First-principles data

r²SCAN+rVV10 run on NbO2Br (space group Ama2) finished: calculated bandgap energy = 1.90 eV
HSE06 run on Li4CdP2 (space group R-3m) finished: calculated bandgap energy = 1.22 eV
HSE06 run on Li4Mg3In4Cl14 (space group Cmmm) finished: calculated bandgap energy = 4.17 eV
HSE06 run on monoclinic KClO3 (space group P21/m) finished: calculated bandgap energy = 7.35 eV; vs lab value: band gap 8.0 eV (reflection and photoemission yield spectra)
HSE06 run on Pb2ScF7 (space group Immm) finished: calculated bandgap energy = 5.20 eV
r2SCAN run on Ba8HfSn7O24 (space group R-3m) finished: calculated bandgap energy = 1.94 eV
HSE06 run on AgZnP (space group F-43m) finished: calculated bandgap energy = 0.00 eV
r²SCAN+rVV10 run on CsAlCl4 (space group I41/a) finished: calculated bandgap energy = 6.08 eV